Calculated properties

Crystal  Symmetry  System  Functional  Volume per atom [Å3/atom]  measured
Ni₃S₄  Fd-3m  uniaxial [111] strain of -1.5%  r2SCAN  14.7  unstrained Ni3S4 (Fd-3m): volume = 16.05 Å³/atom (diffraction)
spinel GeFe₂O₄  -  non-spin-polarized  PBE  10.4  GeFe2O4 (Fd-3m): volume = 10.63 Å³/atom (diffraction)